Calculated properties

formula & symmetry & system & measured & theory & volume [Å3/atom] \\
\hline
ReSSe & R3m & - & - & LDA & 17.7 \\
GeSSe & P3m1 & - & - & r2SCAN+rVV10 & 21.4 \\
Mg2Cu3O5 & I-4m2 & - & - & PBEsol & 11.4 \\
SnPbSi3Ge5 & P1 & - & - & LDA & 23.2 \\
ordered Hf0.25Ti0.75O2 & P2 & - & - & PBE & 11.0 \\
monoclinic Se & P2_1/c & - & volume 30.28 Å³/atom (diffraction) & rev-vdW-DF2 & 29.4 \\
Si3GeSn2 & Imm2 & under biaxial strain of +1% in the (001) plane & - & PBE & 25.9 \\
CoPtAl & P3m1 & - & - & PBEsol & 13.0 \\
YScAlN3 & I4mm & - & - & PET-OMAD-S (machine-learned potential) & 11.6 \\
Pb7Bi4Se13 & C2/m & +1% uniaxial strain along [100] & unstrained Pb7Bi4Se13 (C2/m): volume 28.80 Å³/atom (300 K, diffraction) & PET-OMAD-S (machine-learned potential) & 28.6 \\
BaCd2PAs & P4mm & - & - & r2SCAN & 30.1 \\
GeSi2N4 & Pm & -0.8% uniaxial strain parallel to [100] & - & PET-MAD-S 1.6 (machine-learned potential) & 11.0 \\